{"formula": "NiCr2Se4", "sg": "Fd-3m", "xc": "RPBE", "remark": "doubtful", "density of states within about 0.4 eV of the Fermi level [states/eV per atom]": 0.546, "spin polarisation near the Fermi level [%]": 59.12, "largest spin moment on one atom [μB]": 2.696}
{"formula": "CuPt-ordered In2AsSb", "sg": "R3m", "case": "(11-20) facet, 8.9 Å thick film", "xc": "PBEsol", "theoretical smallest direct gap [eV]": 0.723, "experimental value": "InAs0.50Sb0.50 (alloy, zinc blende, F-43m): band gap = 0.11 eV (film, 5 K, magneto-infrared transmission)"}
{"formula": "AlGaN2", "sg": "Cm", "xc": "PBE", "formation energy [eV/atom]": -0.91}
{"formula": "Pb2SSe", "sg": "P4/nmm", "case": "(100) facet, 8.6 Å thick film", "xc": "PBEsol", "mean distance to the nearest neighbour [Å]": 2.786, "distance between the film's outermost nuclei [Å]": 6.452, "shortest distance between two atoms [Å]": 2.732}
{"formula": "SnPtS4", "sg": "P3m1", "xc": "PBE+D3(BJ)", "lattice constant a [Å]": 3.607, "lattice constant c [Å]": 10.90}
{"formula": "In3Al2P3As2", "sg": "Cm", "case": "neutral Al-on-In antisite (site 1 of 3), 30-atom cell, from the pure elements", "xc": "PBEsol+D3(BJ)", "remark": "doubtful: it includes the strain energy of another functional's geometry", "formation energy [eV]": -0.53}
{"formula": "3R-AgInO2", "case": "Vac_In×, simulation box of 28 atoms", "xc": "PBE", "remark": "doubtful", "net spin moment of the cell [μB]": 0.348, "largest spin moment on one atom [μB]": 0.031}
{"formula": "Hf3Ti3C2N4", "sg": "Cm", "case": "Vac_Ti× (next to 2 C and 4 N), relative to the pure elements, supercell of 36 atoms", "xc": "PBEsol", "formation energy [eV]": 4.55}
{"formula": "NiSi", "case": "film with its surfaces parallel to the (001) planes, film thickness ~11 Å", "xc": "PBE", "density of states within about 0.2 eV of the Fermi level [states/eV per atom]": 0.367}
{"formula": "HfTiCSi", "sg": "Pmn21", "xc": "SevenNet-0 (machine-learned potential)", "remark": "doubtful: it relaxed to a cell whose proportions differ from the given one's by over 8%", "formation energy [eV/atom]": -0.62}
{"formula": "γ-GaSe", "sg": "R3m", "case": "atomically thin sheet, 2-layer-thick film", "xc": "HSE06@PBE", "electron affinity [eV]": 3.66, "experimental value": "GaSe (phase not stated): electron affinity = 3.35 eV"}
{"formula": "AgF2", "sg": "P21/c", "case": "atomically thin sheet, 2-layer-thick film", "xc": "PBE+D3(BJ)", "mean distance to the nearest neighbour [Å]": 2.092, "height between the outermost atoms [Å]": 5.204, "mean spacing of the layers [Å]": 3.469}
{"formula": "InAlO3", "sg": "P63/mmc", "case": "(10-10) surface, 11.3 Å film", "xc": "PBE0@PBE", "electron affinity [eV]": 3.53}
{"formula": "Si7Ge", "sg": "P-43m", "case": "Ge_Si× (next to 1 Ge and 3 Si), 32-site supercell, μ_Si at the Si-rich limit", "xc": "PET-MAD-S 1.6 (machine-learned potential)", "formation energy [eV]": -0.01}
{"formula": "Sb4SSe2Te3", "sg": "Cm", "case": "atomically thin sheet, 3-layer-thick film", "xc": "PBE+D3(BJ)", "remark": "doubtful", "ionization energy [eV]": 5.12}
{"formula": "Pb2AlNbO6", "sg": "Pm", "case": "Nb_Pb×, simulation box of 30 atoms", "xc": "r2SCAN", "remark": "doubtful: the moment doesn't fit the electron count, so bands are partly filled on this k-mesh", "net spin moment of the cell [μB]": 2.166, "largest spin moment on one atom [μB]": 1.422}